Simulation summary

formula, space group, theory, result, observed
LiAuSn, P63/mmc, DFT (r2SCAN), "theoretical density 9.200 g cm⁻³; mean nearest-neighbour (NN) spacing 2.824 angstrom; lattice parameter along the a axis 4.698 angstrom; lattice constant c 6.093 angstrom; ⟨dNN⟩ (Li site, 12-fold coordination) 3.100 angstrom", "a = 4.671, c = 6.037 Å (X-ray diffraction)"
Ti2MoZr6N3, C2/m, DFT (r2SCAN), theoretical density 6.408 g cm⁻³; mean nearest-neighbour (NN) spacing 2.127 angstrom; lattice parameter along the a axis 5.235 angstrom; lattice parameter b 10.08 angstrom; lattice constant c 7.751 angstrom; lattice angle β of the conventional cell 98.22 deg, -
hexagonal In₂As (indium arsenide), P6₃/mmc, DFT (r2SCAN), "theoretical density 7.066 g cm⁻³; mean nearest-neighbour (NN) spacing 3.021 angstrom; lattice parameter along the a axis 5.137 angstrom; lattice constant c 6.264 angstrom; ⟨dNN⟩ (As site, 11-fold coordination) 3.208 angstrom", -
Ba3SiSe2S2O, Cm, DFT (r2SCAN), theoretical density 4.245 g cm⁻³; mean nearest-neighbour (NN) spacing 2.369 angstrom; lattice parameter along the a axis 8.713 angstrom; lattice parameter b 9.421 angstrom; lattice constant c 6.509 angstrom; lattice angle β of the conventional cell 96.79 deg, -
monoclinic intermetallic Nb₅Pt, C2/m, DFT (r2SCAN), theoretical density 10.43 g cm⁻³; mean nearest-neighbour (NN) spacing 2.813 angstrom; lattice parameter along the a axis 10.20 angstrom; lattice parameter b 3.382 angstrom; lattice constant c 6.413 angstrom; lattice angle β of the conventional cell 108.4 deg, -
tetragonal intermetallic V₂NbNi, P4/mmm, DFT (r2SCAN), "theoretical density 7.601 g cm⁻³; mean nearest-neighbour (NN) spacing 2.603 angstrom; lattice parameter along the a axis 3.091 angstrom; lattice constant c 5.795 angstrom; ⟨dNN⟩ (Ni site, 8-fold coordination) 2.582 angstrom", -
tetragonal intermetallic NbZrAg, I4mm, DFT (r2SCAN), "theoretical density 8.433 g cm⁻³; mean nearest-neighbour (NN) spacing 2.914 angstrom; lattice parameter along the a axis 2.914 angstrom; lattice constant c 13.54 angstrom; ⟨dNN⟩ (Nb site, 12-fold coordination) 2.992 angstrom", -
monoclinic SnSSe, P2₁/m, r2SCAN+rVV10, theoretical density 5.128 g cm⁻³; mean nearest-neighbour (NN) spacing 2.618 angstrom; lattice parameter along the a axis 6.135 angstrom; lattice parameter b 3.745 angstrom; lattice constant c 6.474 angstrom; lattice angle β of the conventional cell 90.64 deg, -